Within HSE06, Pt2ZrSe6 in P-31m, No. 162 is found to have a calculated min. direct gap of 1.41 eV.

KPt2P2 in I4/mmm was studied in r2SCAN, where its net spin moment equals 0.00 μ_B/atom.

BaSr3Pd in Pm-3m, No. 221 was studied in r2SCAN, where its ⟨ε2^inter⟩ (λ = 800–2500 nm) equals 23.8, its mean absorption cross section per unit volume of a small sphere in water at wavelengths from 700 to 1350 nm equals 9.9 μm² per μm³ and its mean absorption cross section per unit volume of a small sphere in water at wavelengths from 400 to 700 nm equals 45.5 μm² per μm³.

Within r2SCAN, LiSrB3S6 in Cc, No. 9 is found to have a V/N of 21.1 Å³/atom. When it is measured, the volume is 20.75 Å³/atom (diffraction).

Within r2SCAN+rVV10, RbSbP2S6 in P2_1, No. 4 is found to have a net spin moment of 0.00 μ_B/atom.

Li4MnRh6P6 in Im-3m was studied in r2SCAN, where its V/N equals 13.7 Å³/atom.

Within HSE06, SrMgZnP2 in P3m1, No. 156 is found to have a calculated Eg of 1.82 eV.

Within r2SCAN+rVV10, Ba2Bi3 in Immm is found to have a V/N of 38.5 Å³/atom. In experiments on Ba2Bi3 (Immm), the volume is 38.43 Å³/atom (293 K, diffraction).